Calculated properties

[HSE06+BSE] barium calcium tungstate (space group I4/m, #87): binding energy of the lowest direct exciton = 0.881 eV, refractive index at 589 nm with excitons = 2.186
[WC] Mg2OS (space group Pmmn): calculated band gap = 3.18 eV
[MACE-MPA-0 (machine-learned potential)] Li1 O4 Rb2 Tc1 (space group I-4, #82): elastic constant C44 = 18.94 GPa, Poisson's ratio (Hill average) = 0.281, longitudinal speed of sound in a polycrystal = 3.730 km/s, transverse speed of sound in a polycrystal = 2.058 km/s, elastic Debye temperature = 261.5 K
[r2SCAN+D3(BJ)] Hf1 S2 Se4 Zr2 (space group P3m1, #156), 3 GPa (remark: without LO-TO splitting): highest zone-center phonon frequency = 335 cm⁻¹
[r2SCAN meta-GGA] Cd1 Ga4 P4 Te1 (space group R3m, #160): hole mass (harmonic mean over directions) = 0.323 m_e
[MS1] As4 Cd1 Ge1 Hg1 Sn1 (space group I-4, #82): density of states within about 0.4 eV of the Fermi level = 0.150 states/eV per atom, energy of mixing from Cd2SnGeAs4 and Hg2SnGeAs4 in the I-42m structure = 0.996 meV/atom
[r2SCAN meta-GGA] Ag1 F6 K1 Zr1 (space group P312, #149), 10 GPa (remark: without LO-TO splitting): highest zone-center phonon frequency = 608 cm⁻¹
[SOGGA] NbNiGe (space group P4/nmm): volume = 13.9 Å³ per atom
[r2SCAN meta-GGA] Ga5N4Sb (space group Imm2): lowest optical phonon at the zone centre (negative if imaginary) = 44.30 cm⁻¹
[DFT (PBEsol)] ZrTa2W3 (space group P4/mmm): lowest optical phonon at the zone centre (negative if imaginary) = 64.27 cm⁻¹, resistivity from phonons at 300 K (in the basal plane) = 10.38 μΩ cm, resistivity from phonons at 300 K (along c) = 21.23 μΩ cm, electron-phonon coupling constant λ = 0.597, electrons' mean free path at 300 K = 5.865 nm
[HSE06 hybrid DFT] YInCO (space group P63mc): elastic Debye temperature = 469.4 K
[RS-DDH+SOC] B2 Cl2 O3 Sn1 (space group P31m, #157): calculated smallest direct gap = 4.988 eV
[DFT (PBEsol)] ordered ZnTe0.75Se0.25 (space group P-43m, #215): mean electron effective mass = 0.09 electron masses
[HSE06 hybrid DFT] PtNiSi (space group P3m1), +2.4% uniaxial strain along [1-100]: volume = 13.3 Å³ per atom
[HSE03] Ga3 P2 Sb1 (space group I-4m2, #119), (001)-plane biaxial strain: +0.8%: calculated smallest direct gap = 1.027 eV [observed: Ga3 P2 Sb1 (alloy, F-43m): band gap 1.7 eV (film, spectroscopic ellipsometry)]
[r2SCAN meta-GGA] Hf2 Pt1 Ta3 (space group R-3m, #166), constrained to the Hf2V3Pt lattice: lowest optical phonon at the zone centre (negative if imaginary) = 101.5 cm⁻¹